Simulation summary

Calculations on a neutral vacant Zr site (site 2 of 2) in HfZr2Ti3N6 (P1, #1) (36-atom cell, from the pure elements) with optB88-vdW (remark: doubtful: it includes the strain energy of another functional's geometry) yield a defect formation energy of 2.65 eV.
Calculations on AlGaSb2 (P-4m2) with DFT-PBE yield a bulk modulus B of 48 GPa.
With DFT-PBEsol, we obtain for MoPt2-type VNi2 (010) (7.0 Å film) an electron work function of 4.61 eV.
With DFT (LDA), we obtain for GeCrTe3 (R-3, #148) a largest local magnetic moment (spin contribution) of 3.237 μB. In experiments on it, the ordered moment is 3 μB (layered van der Waals crystal, ferromagnetic, single crystal, for Cr, 10 K, magnetization).
With HSE06@PBE, we obtain for a neutral Al antisite on the Ga site (site 2 of 2) in In2Ga2AlAs5 (Cm, #8) (30-atom cell) a computed width of the largest electronic gap close to EF of 1.056 eV and a computed energy gap between occupied and unoccupied states of 1.056 eV.
Calculations on the (11-20) surface of Zr2CSn MAX phase (P63/mmc) (5.0 Å film) with PET-OMAD-S (machine-learned potential) yield a specific surface energy of 2.07 J m⁻².
With DFT-PBE, we obtain for barium selenite (010) (P2_1/m, #11) (8.5 Å film) a computed lowest direct band-gap energy E_dir of 3.566 eV.
Calculations on P2O5 (Fdd2) with RPBE yield a computed width of the largest electronic gap close to EF of 5.635 eV and a computed energy gap between occupied and unoccupied states of 5.635 eV. In the lab, P2O5 (amorphous) shows an optical gap of 8.6 eV (UV absorption edge).
Calculations on the (010) surface of Ga3AsSb2 (Imm2) (19.0 Å film) with DFT-PBEsol yield a specific surface energy of 0.57 J m⁻².
With DFT-r2SCAN, we obtain for the (111) surface of Ba2Si (Fm-3m) (9.3 Å film) a conduction band minimum below the vacuum level of 1.61 eV.
With vdW-DF, we obtain for RuCoNi (P2_1/m, #11) (remark: doubtful: it includes the strain energy of another functional's geometry) a formation enthalpy of 0.19 eV per atom.
With optB88-vdW, we obtain for SnCd2F6 (100) (I4/mmm, #139) (7.9 Å film) a conduction band minimum below the vacuum level of 4.58 eV.
Calculations on a free-standing 2D crystal of AuInSe2 (R3m, #160) (2 layers) with DFT (LDA) yield a DOS near EF (about ±0.2 eV) of 0.160 states/eV per atom.
With DFT-PBEsol, we obtain for a neutral vacant Sc site in ScNbC2 (R-3m, #166) (under +1% of biaxial strain in the (0001) plane ({111} on the underlying cubic axes), 28-atom cell) a DOS near EF (about ±0.4 eV) of 0.323 states/eV per atom.
With DFT-PBE, we obtain for HfNbAlC (P-3m1, #164) a DOS near EF (about ±0.4 eV) of 0.347 states/eV per atom.
With DFT-PBEsol, we obtain for a (100)-oriented film of ruthenium diboride (about 7 Å thick) a computed band gap Eg of 0.00 eV.